DFT results

* RaF2 (Fm-3m), (311) surface, 9.5 Å film: HSE06 calculated energy band gap 6.17 eV
* Zr4Ga2Se3S5 (Cm): BLYP calculated energy band gap 0.00 eV
* Co-Cu-Al compound Co$_{2}$CuAl$_{3}$ (P4/mmm), (101) surface, d$_{slab}$ = 8.1 Å: HSE12s calculated energy band gap 0.00 eV
* CrB-type NbB (Cmcm), (100) surface, 4.9 Å film: HSE06 calculated energy band gap 0.00 eV [experiment: bulk NbB (B_f, Cmcm): band gap 0 eV (a metal, no gap)]
* magnesium zinc oxide MgZnO$_{2}$ (P-4m2): HSE06 calculated energy band gap 3.43 eV [experiment: MgZnO2 (alloy, P63mc): band gap 4.5 eV (film)]
* Ca5PdAu4 (P4/mmm), (110) surface, 7.5 Å film: HSE06 calculated energy band gap 0.00 eV
* ScSiTe3 (P-31m), sheet, 1 layer: N12 calculated energy band gap 0.58 eV
* Ru-Pt-Ni-Al compound RuPtNi$_{2}$Al$_{2}$, film with its surfaces parallel to the (110) planes, thickness: approx. 8 Å: HSE06 calculated energy band gap 0.00 eV
* Ir-Rh compound Ir$_{7}$Rh$_{2}$ (P-31m), (10-10) surface, d$_{slab}$ = 8.1 Å: PBEsol calculated energy band gap 0.00 eV
* Y-Pt-In compound Y$_{2}$Pt$_{2}$In$_{3}$ (C2/m): HSE06 calculated energy band gap 0.00 eV
* Sr-La compound SrLa$_{7}$ (Immm): HISS calculated energy band gap 0.00 eV
* Sc-Ru-Ir compound Sc$_{2}$RuIr, film with its surfaces parallel to the (110) planes, thickness ≈ 9 Å, Pt substituted for the outermost Ir: PBEsol calculated energy band gap 0.00 eV
* NiCu8Ga6 (R-3): HSE06 calculated energy band gap 0.00 eV
* strontium arsenide Sr$_{2}$As (I4/mmm), (100) surface, d$_{slab}$ = 9.5 Å: PBEsol+D3(BJ) calculated energy band gap 0.00 eV
* Cs2KIrF6 (Fm-3m), (110) surface, 12.8 Å film: HISS calculated energy band gap 4.44 eV
* Y6AlTe2 (P-62m), (10-10) surface, 7.1 Å film: r²SCAN calculated energy band gap 0.00 eV